Q: What does rVV10 give for SnSiC2 (space group R3m)?
A: The near-Fermi-level density of states (DOS, window half-width ≈ 0.2 eV) is 0.089 states/eV per atom.

Task: estimate the EAM (force field) result for L11 NiCu (space group R-3m) (-0.8% uniaxial strain along [1-100]).
Answer: atomic volume 11.4 A^3/atom

Task: estimate the r2SCAN result for tetragonal NaMgSb (space group P4/nmm).
Answer: C33 54.98 GPa, C44 14.73 GPa, Poisson's ratio (Hill) 0.248, vL (polycrystal) 3.951 km s⁻¹, vt (polycrystal) 2.288 km s⁻¹ and Debye temperature from elastic wave velocities 250.7 K

Task: estimate the GW (G₀W₀@PBE) result for trigonal ordered Ga0.5Al0.5N (space group P3m1) (biaxial ε∥ = +2%, (0001) plane).
Answer: calculated band gap 3.70 eV

Q: What does LDA give for orthorhombic PbSe (space group Cmcm) (remark: doubtful: it includes the strain energy of another functional's geometry)?
A: The ΔE relative to the B1 phase is 44.16 meV/atom.

Q: What does PET-OMat-S (machine-learned potential) give for BiTaSe4 (space group Cm)?
A: The shear modulus (VRH average) is 7.46 GPa, the Hill-averaged Young's modulus is 19.35 GPa, the Poisson's ratio (Hill) is 0.297, the vL (polycrystal) is 1.984 km s⁻¹, the vt (polycrystal) is 1.067 km s⁻¹ and the Debye temperature from elastic wave velocities is 114.4 K.

Q: What does PBEsol give for trigonal Sc2GaAlN4 (space group P3m1) (at the lattice parameters of In2GaAlN4)?
A: The avg. NN distance rNN is 2.007 Å and the average Sc-site bond length (4 nearest neighbors) is 2.090 Å.

Measurements on GaAs (F-43m) find a highest zone-centre phonon of 269.1 cm⁻¹ (polycrystal, 295 K, micro-Raman).
Task: estimate the LDA result for rhombohedral GaAs (space group R-3m) (remark: without LO-TO splitting).
Answer: ω_max(Γ) 281 cm^-1

Experimentally, CdS (P63mc) has a static permittivity of 9.02 (single crystal, 300 K, component for shear acoustic mode).
Task: estimate the PBE result for rock salt CdS (space group Fm-3m).
Answer: static dielectric constant 38.0

Q: What does r2SCAN give for monoclinic Bi3SbSe3Te3 (space group Cm) (biaxial ε∥ = +1%, (001) plane)?
A: The distance from selenium to the furthest atom in its first coordination sphere is 3.196 Å and the εzz (z normal to the (001) plane) is -0.622 %.

Experimentally, PtSe2 (P-3m1) has a volume of 20.18 Å³/atom (diffraction).
Q: What does LDA give for 1T-PtSe2 (space group P-3m1)?
A: The atomic volume is 19.5 A^3/atom.

As measured, Tl3SbS3 (R3m) has an electron mass of 0.12 m_e (10 K, from exciton line shapes in wavelength-modulated reflection).
Q: What does PBEsol give for rhombohedral Tl3SbS3 (space group R3m)?
A: The electron effective mass m* is 0.27 m₀.

Q: What does PBEsol give for cubic BiF3 (space group Pm-3m)?
A: The harmonic mean of the directional hole effective masses is 0.265 m₀, the shear modulus (VRH average) is 23.80 GPa, the Hill-averaged Young's modulus is 64.08 GPa, the C11 is 181.7 GPa and the C12 is 13.34 GPa.

Q: What does PBE give for rhombohedral AlBPSb (space group R3m)?
A: The vt (polycrystal) is 3.818 km s⁻¹ and the Debye temperature from elastic wave velocities is 464.7 K.

Task: estimate the PET-MAD-S 1.6+D3(BJ) (machine-learned potential) result for BeIBr (space group Ima2) (-1.2% biaxial strain in the (001) plane).
Answer: atomic volume 30.2 A^3/atom

Task: estimate the PBE+D3(BJ) result for GeSn2S3Se3 (space group P3m1).
Answer: atomic volume 22.9 A^3/atom